Computed values

GeBiSb3Te7 [No. 156] by DFT (LDA) (remark: doubtful: the gap is so narrow that the bands may be crossed or inverted) → computed E_gap 0.14 eV
GaAl2As2Sb [No. 44] by PBE+D3(BJ) → computed E_gap 1.04 eV
KAg2Cl3 [No. 71] by DFT (r2SCAN) → computed E_gap 2.20 eV
titanium dioxide (TiO2) [No. 137], constrained to the HfO2 lattice by GW (G₀W₀@LDA) → computed E_gap 3.02 eV [experiment: unstrained TiO2 (phase not stated): band gap 3.2 eV]
β-lead fluoride by GW (G₀W₀@PBE) → computed E_gap 6.18 eV [experiment: band gap 5.0 eV (CaF2 type, approximate)]
lithium tantalate (LiTaO3) [No. 127] by DFT-PBE → computed E_gap 2.39 eV [experiment: LiTaO3 (R3c): optical gap 4.64 eV (single crystal, optical absorption)]
Ge2Sb2S5, freestanding sheet, constrained to the Ge2Al2S5 lattice by DFT-PBEsol → computed E_gap 0.00 eV
K2Li8TaNbO10 [No. 1] by hybrid DFT (HSE06) → computed E_gap 5.73 eV
Ba2ZrTiO6 [No. 123], -1% uniaxial strain parallel to [001] by DFT (LDA) → computed E_gap 1.80 eV [experiment: unstrained Ba2ZrTiO6 (alloy, Pm-3m): band gap 3.3 eV (diffuse reflectance)]
BaPbHf2O6 [No. 8] by PBE0@PBE → computed E_gap 5.94 eV
Co2PtNiSi4 [No. 6], (010) plane strained biaxially by -1% by vdW-DF-C09 → computed E_gap 0.00 eV
KLiNb2O6 [No. 155] by HSE06@PBE → computed E_gap 3.80 eV
2H-gallium antimonide, (10-10) plane strained biaxially by +1% by DFT-PBEsol → computed E_gap 0.00 eV [experiment: GaSb (P63mc): band gap 0.84 eV (nanostructure, monochromated valence EELS onset)]
W2MoS3Se3, freestanding sheet, -1.2% in-plane uniaxial strain perpendicular to the shortest lattice vector by HSE06@PBE → computed E_gap 2.33 eV
ilmenite sodium bismuthate, sheared by +1.8% between the [11-20] and [1-100] axes by rSCAN → computed E_gap 1.56 eV [experiment: unstrained NaBiO3 (R-3): band gap 2.6 eV]
MnTiO2Br2 [No. 25] by rev-vdW-DF2 → computed E_gap 0.19 eV